Calculated properties

Q: What does PBE+D3(BJ) give for the (010) facet of GaAlS<sub>3</sub> [Cm] (d<sub>slab</sub> = 5.4 Å)?
A: The calculated smallest direct gap is 1.716 eV.

Task: estimate the HSE06@PBE result for Ba2CaB2O6 [C2/m].
Answer: calculated smallest direct gap 6.007 eV

Task: estimate the revTPSS result for a (110) film of ZnSe (roughly 10 Å in thickness, outermost Se sites occupied by S).
Answer: calculated smallest direct gap 2.016 eV

Q: What does HSEsol give for the (110) facet of zinc-blende InP (d<sub>slab</sub> = 10.4 Å)?
A: The calculated smallest direct gap is 1.846 eV.
As measured, bulk InP (zincblende, F-43m) has a band gap of 1.42 eV.